We ran DFT-r2SCAN on tetragonal Sr₆In₂NF (I4/mmm, tetragonal) and found that its shear modulus is 22 GPa and its Young's modulus E is 54 GPa. When monoclinic Cu2SiS3 (Cc) is calculated with DFT-r2SCAN, the enthalpy of formation is -0.56 eV per atom. When trigonal Pt₃Bi₄Te₂ (P31m, trigonal) is calculated with r²SCAN+rVV10, the enthalpy of formation is -0.31 eV per atom. We ran DFT-r2SCAN on rhombohedral CaGd₃Tb₄N₈(011̄2) (R3̄m, rhombohedral) and found that its surface energy γ is 1.02 J m⁻². When Sr3MgSi2O8 (P21/c) is measured, the volume is 12.78 Å³/atom (diffraction). When monoclinic Sr₃MgSi₂O₈ (C2/c, monoclinic) is calculated with DFT-r2SCAN, the volume is 12.8 Å^3/atom. When monoclinic ordered Hf₀.₂Ti₀.₈N (C2/m, monoclinic) is calculated with DFT-r2SCAN, the volume is 10.0 Å^3/atom. We ran r²SCAN+rVV10 on orthorhombic BeGa₂O₄ (Pnma, orthorhombic) and found that its enthalpy of formation is -2.40 eV per atom. When cubic Nb₄FeOs₃Sb₄(100) (P4̄3m, cubic) (nonmagnetic calculation) is calculated with DFT-r2SCAN, the surface energy γ is 2.40 J m⁻².